DFT results

GGA-PBEsol gives ScZrRhCu [F$\bar{4}$3m, no. 216] (under 3 GPa) (remark: without LO-TO splitting) a highest optical phonon frequency at Γ of 239 1/cm.

GGA-PBEsol predicts that Ag$_4$SSe [P4mm, no. 99] has a bulk modulus of 28 GPa.

r²SCAN gives KPt$_2$Se$_3$ [R$\bar{3}$m, no. 166] a ρ of 7.164 g/cc, an average nearest-neighbor distance ⟨d$_{NN}$⟩ of 2.613 Å, an a-axis lattice constant of 7.421 Å, a c-axis length of 19.43 Å and an average distance from the K site to its 19 nearest neighbors of 3.918 Å.

HSE06 predicts that Ba$_2$YO$_3$F [P4/nmm, no. 129] has an a-axis lattice constant of 4.367 Å, a c-axis length of 13.63 Å, a ρ of 5.501 g/cc and an average nearest-neighbor distance ⟨d$_{NN}$⟩ of 2.347 Å.

LDA predicts that Ba$_2$AlTaO$_6$ (barium aluminum tantalate) [Fm$\bar{3}$m, no. 225] (under 8 GPa) (remark: without LO-TO splitting) has a highest optical phonon frequency at Γ of 842 1/cm.

HLE17 gives Ga2AlP2Sb [I-4m2] a m$_h$* (harmonic average over directions) of 0.214 m₀.

r²SCAN predicts that BaCaBi2O4I2 [Amm2] has an average volume per atom of 23.6 A^3/atom.

rVV10 gives GeSeH2 [Cm] (remark: doubtful: it relaxed to a cell whose proportions differ from the given one's by over 8%) an average volume per atom of 20.7 A^3/atom.

GGA-PBEsol gives La$_2$Y$_2$GePTe$_2$ [P2/m, no. 10] an average volume per atom of 28.2 A^3/atom.

r²SCAN gives RbSeO4 [P-1] (remark: doubtful: it relaxed to a cell whose proportions differ from the given one's by over 8%) an E$_{form}$ of -1.02 eV per atom.

M06-2X predicts that In6As5Sb [P3m1] has a computed bandgap of 2.31 eV.

HSE06 predicts that RbMg$_4$As$_3$ [P4/mmm, no. 123] has a computed bandgap of 1.72 eV.

PET-OMAD-S (machine-learned potential) gives BaSrMg$_4$ [F$\bar{4}$3m, no. 216] a Hill shear modulus of 10.91 GPa, a Young's modulus E in the Hill approximation of 28.05 GPa, a C$_{11}$ of 33.99 GPa, a C$_{12}$ of 15.73 GPa, a C$_{44}$ of 12.29 GPa and an isotropic Poisson ratio (VRH) of 0.286.

sX-LDA predicts that HfSnO$_4$ [P2$_1$/m, no. 11] has a computed E$_g$^dir of 4.543 eV.

Measurements on LaCuSe2 (P21/c) find a volume of 23.06 Å³/atom (diffraction). HSE06 gives LaCuSe$_2$ [R$\bar{3}$m, no. 166] an average volume per atom of 33.7 A^3/atom.

Measurements on CaSi2 (P-3m1) find a = 3.85, c = 5.2 Å (diffraction). Measurements on CaSi2 (C12, R-3m) find a density of 2.5 g/cm³. GGA-PBEsol predicts that EuGe2-type CaSi2 [P-3m1] has an a-axis lattice constant of 3.869 Å, a c-axis length of 4.832 Å, a ρ of 2.551 g/cc and an average nearest-neighbor distance ⟨d$_{NN}$⟩ of 2.589 Å.

PET-OMAD-S (machine-learned potential) gives C3Si2 [Imm2] a min. optical phonon freq. at Γ (imag. as negative) of 152.6 1/cm.

AM05 gives Ti$_4$Fe [I4/m, no. 87] an electronic density of states near the Fermi level (within about 0.2 eV) of 1.355 states/eV per atom.

r²SCAN predicts that CdZn$_3$W$_4$O$_{16}$ [P2, no. 3] ((100) plane strained biaxially by +2%) has a relative change in the (100) interplanar spacing of -1.562 %.

r²SCAN+D3(BJ) gives ScGeTe$_3$ [P$\bar{3}$1m, no. 162] (remark: without LO-TO splitting) a highest optical phonon frequency at Γ of 299 1/cm.

r²SCAN predicts that w-boron monoarsenide ([0001] axis strained by -4.5%, remaining dimensions unchanged) has an average nearest-neighbor distance ⟨d$_{NN}$⟩ of 2.016 Å, a minimum distance from As to its nearest neighbors of 2.016 Å and a d$_{max}$ from As to its first coordination shell of 2.049 Å.

MS-B86bl predicts that Pb3Sn3Se2Te4 [C2/m] has an average volume per atom of 31.7 A^3/atom.

HSEsol gives HgGaAlSeTe$_3$ [P1, no. 1] a computed bandgap of 1.90 eV.

r²SCAN predicts that Mg$_2$HgZn$_3$O$_6$ [P3m1, no. 156] has an E$_{form}$ of -1.77 eV per atom.